DFT results

PBEsol predicts that monoclinic ZnBi₂SnO₆ [Cm] has a CBM effective mass of 0.53 m₀.
PBEsol gives tetragonal yttrium niobate [P4̄m2] (remark: doubtful) a CBM effective mass of 0.59 m₀.
LDA predicts that rhombohedral AlBN₂ [R3m] (biaxially strained by +2% in the (0001) plane) has a CBM effective mass of 0.41 m₀.
PBE predicts that rhombohedral RbBiO₂ [R3̄m] has a CBM effective mass of 0.34 m₀.
r2SCAN gives tetragonal BaPbTi₂O₆ [P4/mmm] (remark: doubtful) a CBM effective mass of 0.69 m₀.
PBE predicts that trigonal BaSr₂Sn₃O₉ [P3̄m1] has a CBM effective mass of 0.16 m₀.
rVV10 predicts that monoclinic Ga₆P₄SbAs [Cm] has a CBM effective mass of 0.08 m₀.
PBEsol predicts that tetragonal Sr₂ScTaO₆ [P4/mmm] (remark: doubtful) has a CBM effective mass of 0.43 m₀.
PBEsol+U predicts that MgHfO3 [P4mm] has a CBM effective mass of 0.38 m₀.
GFN1-xTB (tight binding) predicts that SnSi6C7 [R3m] (-1% biaxial strain in the (0001) plane) has a CBM effective mass of 0.82 m₀.
r2SCAN+D3(BJ) predicts that β-copper(I) chloride has a CBM effective mass of 0.27 m₀. Experimentally, CuCl (F-43m) has an electron mass of 0.5 m_e (quoted handbook value).
LDA gives 1T-SnSe2 [P-3m1] (+3.6% shear strain between [1-100] and [0001]) (remark: doubtful) a CBM effective mass of 0.29 m₀. Experimentally, unstrained SnSe2 (trigonal, P-3m1) has an electron mass of 0.4 m_e.
PBE predicts that a nanosheet of In₃GaSe₃S (+1.5% in-plane biaxial strain) has a CBM effective mass of 0.18 m₀.
GLLB-SC gives LiF [Fm-3m] a CBM effective mass of 0.91 m₀.
PBEsol gives InScGaAlS6 [R3] a CBM effective mass of 0.49 m₀.
PBEsol gives tetragonal Ba₄Zr₃SnO₁₂ [P4/mmm] (biaxially strained by -1% in the (001) plane) a CBM effective mass of 0.58 m₀.